| Compound | Symmetry | Method | net magnetization [μB/atom] | lab value |
|---|---|---|---|---|
| EuCuAs | I41md | r2SCAN | 2.3 | EuCuAs (hexagonal BeZrSi-type, P63/mmc): saturation moment per atom = 2.347 μB (single crystal, in a saturating field, 2 K, magnetometry) |
| AgMnBr4 | P21/c | r2SCAN+U+rVV10 | 0.0 | - |